Calculated properties

Ga3CuK2Se6 (No. 15) | r²SCAN-L | unit-cell parameter a: 11.079 Å | unit-cell edge length b: 11.111 Å | unit-cell parameter c: 20.754 Å | beta: 97.62 deg
layered LiCoO2 (R-3m) | r²SCAN (remark: without LO-TO splitting) | highest Γ-point phonon frequency: 609 cm^-1; vs measured: highest zone-centre phonon = 595 cm⁻¹ (rhombohedral layered, Raman spectroscopy)
TbB4 (No. 127) | r²SCAN0 | atomic volume: 10.1 Å^3/atom; vs measured: volume = 10.25 Å³/atom (diffraction)
zircon-type VYO4, r2SCAN-optimized structure | r²SCAN with independent particles and r²SCAN's gap | optical dielectric constant: 4.56
Gd2O3 (Ia-3) | r²SCAN+D3 | atomic volume: 15.6 Å^3/atom; vs measured: volume = 15.70 Å³/atom (diffraction)
Cs2Hg3I8 (Cm), on the r2SCAN+rVV10 structure | GLLB-SC | computed band gap: 2.88 eV
C40 VSi2 (P6422) | MS2 | atomic volume: 12.5 Å^3/atom; vs measured: volume = 12.82 Å³/atom (diffraction)
KYTe2O6 (No. 62) | r²SCAN0 | E_f: -2.02 eV/atom